Sc2TiCu (P4/mmm), -1.5% uniaxial strain along [001], other dimensions held; vdW-DF3-opt2; density of states within about 0.2 eV of the Fermi energy 1.109 states/eV per atom; mean Fermi velocity ⟨vF⟩ 2.537 10⁵ m/s; ΔE vs. the undeformed cell 1.701 meV per atom; stress along the uniaxial loading direction (positive for tension) -1.718 GPa
AlMn3Ta2 (Cmmm); r²SCAN (remark: doubtful: the run may have ended in a false, metastable or unconverged electronic or spin state); density of states within about 0.2 eV of the Fermi energy 0.657 states/eV per atom; near-EF spin polarization 22.85 %; maximum atom-resolved spin moment 2.440 μ_B
BaAg2Si (R3m), on the lattice of BaCu2Si; HSE06; density of states within about 0.2 eV of the Fermi energy 0.493 states/eV per atom; mean Fermi velocity ⟨vF⟩ 5.391 10⁵ m/s
W5Ti2 (C2/m), uniaxial [010] strain of -0.8%; GGA-PBEsol; density of states within about 0.2 eV of the Fermi energy 0.791 states/eV per atom; ΔE vs. the undeformed cell 1.069 meV per atom; stress along the uniaxial loading direction (positive for tension) -2.493 GPa
CaAgO2 (P4/mmm); r²SCAN; density of states within about 0.2 eV of the Fermi energy 0.330 states/eV per atom; mean Fermi velocity ⟨vF⟩ 5.621 10⁵ m/s
VW2Se4Te2 (P3m1), on the lattice of TaW2Se4Te2; rVV10; density of states within about 0.2 eV of the Fermi energy 0.219 states/eV per atom; near-EF spin polarization -16.72 %; maximum atom-resolved spin moment 0.866 μ_B
MnNaAs (P4/nmm); rev-vdW-DF2 (remark: not the ground state); density of states within about 0.2 eV of the Fermi energy 0.607 states/eV per atom; near-EF spin polarization 2.92 %; maximum atom-resolved spin moment 1.744 μ_B; vs observed: ordered moment = 4.01 μB (for Mn, at 14 K, by neutron diffraction)
VBiBa2N4 (P4mm); WC; density of states within about 0.2 eV of the Fermi energy 0.163 states/eV per atom